First-principles data

- ZrS (P63/mmc): PBEsol calculated density 5.990 g/cm3, average nearest-neighbor distance 2.612 Å, cell parameter a 3.356 Å, cell parameter along the c axis 7.007 Å, mean Zr-site bond distance (CN = 6) 2.612 Å
- InScO3 (R3m, no. 160): PBE calculated density 4.703 g/cm3, average nearest-neighbor distance 2.033 Å, cell parameter a 5.768 Å, cell parameter along the c axis 7.639 Å, mean Sc-site bond distance (CN = 6) 2.115 Å
- MgCdZn2S4 (P3m1, no. 156): PBEsol calculated density 3.848 g/cm3, average nearest-neighbor distance 2.366 Å, cell parameter a 3.911 Å, cell parameter along the c axis 25.79 Å, mean S-site bond distance (CN = 4) 2.405 Å
- Ge3ZrO8 (P-4m2): r2SCAN calculated density 5.872 g/cm3, average nearest-neighbor distance 1.866 Å, cell parameter a 3.308 Å, cell parameter along the c axis 11.29 Å, mean Ge-site bond distance (CN = 4) 1.840 Å
- ZrNb3Mo2C3 (P3m1, no. 156): r2SCAN calculated density 7.917 g/cm3, average nearest-neighbor distance 2.176 Å, cell parameter a 3.132 Å, cell parameter along the c axis 14.77 Å, mean Zr-site bond distance (CN = 3) 2.277 Å
- InAlSe3 (P63/mmc): PBEsol calculated density 5.226 g/cm3, average nearest-neighbor distance 2.553 Å, cell parameter a 4.162 Å, cell parameter along the c axis 16.05 Å, mean In-site bond distance (CN = 6) 2.795 Å
- BiRuLa2O6 (R3, no. 146), P = 2.5 GPa: PBE calculated density 7.795 g/cm3, average nearest-neighbor distance 2.156 Å, shortest La–X distance (X in the first shell) 2.385 Å, first-shell La bond distance (max.) 2.579 Å
- bcc Ni: PBE calculated density 8.872 g/cm3, average nearest-neighbor distance 2.426 Å, cell parameter a 2.801 Å, mean Ni-site bond distance (CN = 8) 2.426 Å; vs expt.: Ni (Im-3m): a = 2.82 Å (film, 3.5 nm, grazing-angle XRD); Ni (fcc, Fm-3m): density = 8.9 g/cm³ (298 K)
- CuInS2 (R3m, no. 160): PBE calculated density 4.981 g/cm3, average nearest-neighbor distance 2.392 Å, cell parameter a 3.888 Å, cell parameter along the c axis 18.52 Å, minimum nearest-neighbour distance for Cu 2.305 Å; vs expt.: CuInS2 (chalcopyrite, I-42d): density = 4.71 g/cm³
- TiCrN2 (P3m1, no. 156): PBE calculated density 4.617 g/cm3, average nearest-neighbor distance 1.948 Å, cell parameter a 3.215 Å, cell parameter along the c axis 5.137 Å, mean Cr-site bond distance (CN = 4) 1.935 Å
- TaTiN2 (Imm2, no. 44): PBE calculated density 10.28 g/cm3, average nearest-neighbor distance 2.190 Å, cell parameter a 2.929 Å, unit-cell parameter b 5.594 Å, cell parameter along the c axis 5.065 Å, mean Ti-site bond distance (CN = 6) 2.195 Å
- Ta3CN2 (R32, no. 155): LDA calculated density 15.09 g/cm3, average nearest-neighbor distance 2.216 Å, cell parameter a 5.100 Å, cell parameter along the c axis 8.542 Å, mean Ta-site bond distance (CN = 6) 2.217 Å
- Co2GeSi (Pmn21, no. 31): PBEsol calculated density 7.586 g/cm3, average nearest-neighbor distance 2.285 Å, cell parameter a 2.961 Å, unit-cell parameter b 5.394 Å, cell parameter along the c axis 5.991 Å, mean Co-site bond distance (CN = 10) 2.516 Å
- CoPdGe (P4/nmm, no. 129): PBEsol calculated density 9.915 g/cm3, average nearest-neighbor distance 2.380 Å, cell parameter a 3.571 Å, cell parameter along the c axis 6.250 Å, mean Co-site bond distance (CN = 12) 2.586 Å
- MgCdGe2O4 (Pm, no. 6): PBE calculated density 3.969 g/cm3, average nearest-neighbor distance 1.953 Å, cell parameter a 5.751 Å, unit-cell parameter b 3.305 Å, cell parameter along the c axis 7.774 Å, lattice angle β of the conventional cell 101.6 degrees
- Zr3Si3N8 (R-3m, no. 166): PBE calculated density 5.036 g/cm3, average nearest-neighbor distance 1.987 Å, cell parameter a 5.928 Å, cell parameter along the c axis 15.28 Å, mean Si-site bond distance (CN = 6) 1.968 Å
- HfTi4CN4 (Imm2, no. 44): PBEsol calculated density 7.351 g/cm3, average nearest-neighbor distance 2.120 Å, cell parameter a 3.040 Å, unit-cell parameter b 4.295 Å, cell parameter along the c axis 15.15 Å, mean Ti-site bond distance (CN = 6) 2.142 Å
- CdZnSe2 (P3m1, no. 156): PBEsol calculated density 5.541 g/cm3, average nearest-neighbor distance 2.491 Å, cell parameter a 4.124 Å, cell parameter along the c axis 6.832 Å, mean Zn-site bond distance (CN = 4) 2.479 Å
- In4AlN5 (R3m): PBEsol calculated density 6.381 g/cm3, average nearest-neighbor distance 2.072 Å, cell parameter a 3.438 Å, cell parameter along the c axis 42.43 Å, mean N-site bond distance (CN = 4) 2.113 Å
- HfPtSi (F-43m), +2% uniaxial strain along [001]: PBE calculated density 11.65 g/cm3, average nearest-neighbor distance 2.650 Å, shortest Si–X distance (X in the first shell) 2.650 Å, first-shell Si bond distance (max.) 2.650 Å, mean lateral strain ε_lat -0.720 %
- Sn2PbSeTe2 (P3m1, no. 156): PBEsol calculated density 7.146 g/cm3, average nearest-neighbor distance 3.077 Å, cell parameter a 4.403 Å, cell parameter along the c axis 10.78 Å, mean Pb-site bond distance (CN = 6) 3.137 Å
- WSTe (R3m, no. 160): PBE+D3(BJ) calculated density 9.246 g/cm3, average nearest-neighbor distance 2.523 Å, cell parameter a 3.326 Å, cell parameter along the c axis 19.31 Å, mean W-site bond distance (CN = 6) 2.572 Å
- W2GeSiO8 (Pmmm, no. 47): PBE calculated density 7.941 g/cm3, average nearest-neighbor distance 1.895 Å, cell parameter a 2.780 Å, unit-cell parameter b 6.649 Å, cell parameter along the c axis 6.747 Å, mean W-site bond distance (CN = 6) 2.017 Å
- Fe6PdNi (P4/mmm, no. 123): PBEsol calculated density 8.861 g/cm3, average nearest-neighbor distance 2.462 Å, cell parameter a 3.903 Å, cell parameter along the c axis 6.154 Å, mean Pd-site bond distance (CN = 14) 2.675 Å
- Hf2NbO6 (P-3m1, no. 164): r2SCAN calculated density 9.574 g/cm3, average nearest-neighbor distance 2.168 Å, cell parameter a 3.536 Å, cell parameter along the c axis 8.743 Å, mean Nb-site bond distance (CN = 8) 2.165 Å
- face-centered cubic Ir: PBE calculated density 22.00 g/cm3, average nearest-neighbor distance 2.738 Å, cell parameter a 3.872 Å, mean Ir-site bond distance (CN = 12) 2.738 Å; vs expt.: density = 22420 kg/m³ (at STP), a = 3.839 Å (293 K)
- CsCl-type CoAl: PBE calculated density 6.153 g/cm3, average nearest-neighbor distance 2.470 Å, cell parameter a 2.852 Å, mean Al-site bond distance (CN = 8) 2.470 Å; vs expt.: density = 6.14 g/cm³ (B2, from lattice parameters), a = 2.86 Å (CsCl type)
- BaPbRu2O6 (I-42m, no. 121): PBEsol calculated density 8.597 g/cm3, average nearest-neighbor distance 2.119 Å, cell parameter a 5.582 Å, cell parameter along the c axis 7.968 Å, mean Ba-site bond distance (CN = 8) 2.739 Å
- CdAuAlS4 (R3m): PBEsol calculated density 5.295 g/cm3, average nearest-neighbor distance 2.433 Å, cell parameter a 3.962 Å, cell parameter along the c axis 32.15 Å, first-shell ⟨d⟩ at the S site 2.469 Å
- HfS2 (P42/nmc): PBE calculated density 6.568 g/cm3, average nearest-neighbor distance 2.528 Å, cell parameter a 4.374 Å, cell parameter along the c axis 6.412 Å, mean S-site bond distance (CN = 2) 2.528 Å; vs expt.: HfS2 (P-3m1): density = 6.03 g/cm³
- B2 RuAl: r2SCAN calculated density 8.016 g/cm3, average nearest-neighbor distance 2.583 Å, cell parameter a 2.982 Å, mean Al-site bond distance (CN = 8) 2.583 Å; vs expt.: density = 7.87 g/cm³ (CsCl type (B2), theoretical density), a = 2.992 Å (diffraction)
- MnP-type PtSi: PBE calculated density 12.06 g/cm3, average nearest-neighbor distance 2.437 Å, cell parameter a 5.655 Å, unit-cell parameter b 3.636 Å, cell parameter along the c axis 5.979 Å, mean Pt-site bond distance (CN = 10) 2.696 Å; vs expt.: density = 12.4 g/cm³ (300 K), a = 5.93 Å (oP8, on the paper's own axes)